DFT results

Calculations on orthorhombic carbon diselenide (CSe2) in Cmce (pressure: 4.5 GPa) with rVV10 yield a volume of 22.0 Å³ per atom.
Experimentally, unstrained MnO (Fm-3m) has a volume of 10.98 Å³/atom (diffraction). With LDA+U, we obtain for rhombohedral manganese(II) oxide (MnO) in R-3m ((0001) biaxial strain, ε = -3.6%) a volume of 10.0 Å³ per atom.
With SevenNet-0 (machine-learned potential), we obtain for hexagonal LuAl2Ga6 in P6/mmm a volume of 18.2 Å³ per atom.
Calculations on monoclinic Cr8Al in C2/m with r2SCAN yield a volume of 11.5 Å³ per atom.
With r2SCAN+D3(BJ), we obtain for C7H5I2NO2 in P-1 a volume of 13.3 Å³ per atom.
With WC, we obtain for cubic YRu in Pm-3m (ε_[111] = -1.5%, uniaxial) a volume of 19.0 Å³ per atom.
With PET-OMat-S (machine-learned potential), we obtain for tetragonal Ca2IrNi3P4 in P-4m2 (pressure: 8 GPa) a volume of 14.1 Å³ per atom.
With WC, we obtain for tetragonal WNi2 in I4/mmm a volume of 12.1 Å³ per atom.
Experimentally, unstrained Ba2ZnO3 (C2/c) has a volume of 17.36 Å³/atom (diffraction). Calculations on orthorhombic Ba2ZnO3 in Immm (ε_[100] = +2%, uniaxial) with PBEsol+D3(BJ) yield a volume of 17.0 Å³ per atom.
With r2SCAN, we obtain for orthorhombic SnTiO3 in Amm2 a volume of 12.7 Å³ per atom.
Calculations on monoclinic ScCrW4 in Cm (pressure: 6 GPa) with HSE06 yield a volume of 15.4 Å³ per atom.
Calculations on trigonal InBN2 in P3m1 with rev-vdW-DF2 yield a volume of 13.1 Å³ per atom.
Calculations on rhombohedral Sc4MnPd2Zn in R-3m with r2SCAN+rVV10 yield a volume of 17.2 Å³ per atom.
Experimentally, Ni3Sn (P63/mmc) at ambient pressure has a volume of 12.89 Å³/atom (diffraction). With r2SCAN, we obtain for hexagonal Ni3Sn in P63/mmc (pressure: 8 GPa) a volume of 12.1 Å³ per atom.
With SevenNet-0 (machine-learned potential), we obtain for trigonal Ir5NiCu4 in P3m1 a volume of 13.4 Å³ per atom.
With MACE-MPA-0 (machine-learned potential), we obtain for monoclinic AgCdGaTe2Se in Cc a volume of 31.3 Å³ per atom.
With MACE-MPA-0+D3(BJ) (machine-learned potential), we obtain for rhombohedral carbonyl sulfide (COS) in R3m (pressure: 2 GPa) a volume of 19.6 Å³ per atom.
Calculations on orthorhombic Au6CdSb in Pmm2 with PBEsol yield a volume of 18.2 Å³ per atom.
With PBEsol, we obtain for tetragonal ordered Hg0.2Cd0.8Se in I-4 a volume of 28.4 Å³ per atom.
Calculations on VMoNi12In2 in I4/mmm with r2SCAN yield a volume of 11.9 Å³ per atom.
With HSE06, we obtain for orthorhombic Mg2CdS2Te in Cmc21 ((001) biaxial strain, ε = +4.5%) a volume of 27.8 Å³ per atom.
With HSE06, we obtain for rhombohedral Mg3Hg4Se2Te5 in R3m (ε_[0001] = +1.6%, uniaxial) a volume of 32.8 Å³ per atom.
With MACE-MPA-0 (machine-learned potential), we obtain for tetragonal PbHg2ZnTe4 in I-4 a volume of 38.3 Å³ per atom.
With HISS, we obtain for tetragonal Ta5Mo3 in P4/mmm a volume of 16.9 Å³ per atom.
Measurements on InTaO4 (P2/c) find a volume of 11.98 Å³/atom (diffraction). With vdW-DF3-opt2, we obtain for wolframite indium tantalate in P2/c a volume of 12.2 Å³ per atom.
Calculations on tetragonal Nb4MoSi3 in I4/mcm with SevenNet-l3i5 (machine-learned potential) yield a volume of 15.9 Å³ per atom.
When unstrained GaN (P63mc) is measured, the volume is 11.52 Å³/atom (diffraction). Calculations on β-gallium nitride (ε_[110] = -2.4%, uniaxial) with Tersoff (force field) yield a volume of 11.3 Å³ per atom.
With N12, we obtain for cubic MnHg3Se4 in P-43m a volume of 27.8 Å³ per atom.
Calculations on Ru4PtCu3Al8 in Amm2 with PET-OMat-S (machine-learned potential) yield a volume of 13.6 Å³ per atom.
With r2SCAN, we obtain for tetragonal Zr3SiO8 in I-42m a volume of 10.7 Å³ per atom.
Calculations on Nb2V3N5 in P-6m2 with r2SCAN yield a volume of 9.5 Å³ per atom.
With PBEsol, we obtain for RhIn3 in P42/mnm a volume of 21.7 Å³ per atom.